Computed values

| Formula | Symmetry | Case | Method | Remark | Result | expt. |
|---|---|---|---|---|---|---|
| InB<sub>2</sub>P<sub>2</sub>As | I-4m2 | - | DFT (PBE) | - | computed band gap E<sub>g</sub> 0.00 eV | - |
| CuBiS2 | R3m | - | PET-OMat-S (machine-learned potential) | - | volume 23.9 Å^3/atom | CuBiS2 (Pnma): volume 21.81 Å³/atom (diffraction) |
| Ga7P4Sb3 | Cm | Cm order with 48% unlike pairs | DFT (PBE) | - | energy difference ΔE with respect to the Cm arrangement having 52% dissimilar-atom pairs -3.203 meV atom⁻¹ | - |
| Rh<sub>2</sub>Bi | Fm-3m | - | MACE-MPA-0 (machine-learned potential) | - | longitudinal sound speed in the polycrystalline material 3.719 km s⁻¹; isotropic aggregate V<sub>S</sub> 1.344 km s⁻¹; Θ<sub>D</sub> (elastic) 167.9 K | - |
| La<sub>2</sub>FeAlO<sub>6</sub> | P4/mmm | external pressure of 4.5 GPa | DFT (PBE) | - | lattice constant a 3.794 Å; length of lattice vector c 7.651 Å; theoretical density 6.886 g/cc; average nearest-neighbor distance 2.048 Å; minimum first-shell distance around La 2.683 Å; largest La–ligand distance in the first coordination shell 2.696 Å | - |
| LiPbBi | F-43m | - | DFT (PBEsol) | - | DOS within ~0.2 eV of E<sub>F</sub> 0.238 states/eV per atom; mean Fermi speed 4.726 10⁵ m/s; c<sub>11</sub> 35.82 GPa; c<sub>12</sub> 30.91 GPa; c<sub>44</sub> -4.22 GPa | - |
| GaAl<sub>2</sub>P<sub>2</sub>As | Imm2 | - | PET-OMat-S (machine-learned potential) | - | bulk elastic modulus 74 GPa | - |
| NbSiC<sub>2</sub> | P6<sub>3</sub>mc | - | DFT (PBE) | - | DOS within ~0.2 eV of E<sub>F</sub> 0.428 states/eV per atom | - |
| baddeleyite titanium dioxide | - | -1.5% (010) biaxial strain | DFT (PBEsol) | - | largest Ti–ligand distance in the first coordination shell 2.143 Å; strain perpendicular to the (010) plane 1.110 % | - |
| GaAl<sub>2</sub>P<sub>3</sub> | I-4m2 | - | PET-OMAD-S (machine-learned potential) | - | volume 20.3 Å^3/atom | - |
| ordered Cs<sub>0.5</sub>Rb<sub>2.5</sub>AuGe<sub>4</sub> | Pmm2 | -0.8% (001) biaxial strain | PBE0@PBE | doubtful: the step to a band edge, which was taken from another method's bands, may not hold here | computed band gap E<sub>g</sub> 1.96 eV | - |
| TiMoRu<sub>3</sub>Ni<sub>3</sub> | P4mm | - | BLYP | - | DOS within ~0.2 eV of E<sub>F</sub> 0.785 states/eV per atom | - |